First-principles data

MgSiO₃ ilmenite was studied in revPBE, where its lattice constant a equals 4.810 Å and its lattice constant c equals 13.835 Å. Measurements on it find a = 4.728, c = 13.559 Å (ilmenite type).

Within r²SCAN0, Heusler AlHfNi₂ (Fm3̄m, no. 225) is found to have an energy of formation of -0.57 eV per atom. Measurements on it find a formation enthalpy of -232.8 kJ/mol (high-temperature direct synthesis calorimetry).

Ag₅IO₆ (R3̄c, no. 167) was studied in HSE06+D3, where its computed least direct gap equals 1.24 eV. As measured, Ag5IO6 (R-3c) has a band gap of 1.4 eV (optical).

olivine-type Cd2GeO4 (Pnma) was studied in DFT (r2SCAN), where its lattice constant a equals 11.186 Å and its lattice constant c equals 5.227 Å. In experiments on Cd2GeO4 (Pnma), a = 11.12, b = 6.57, c = 5.19 Å (diffraction, on the paper's own axes).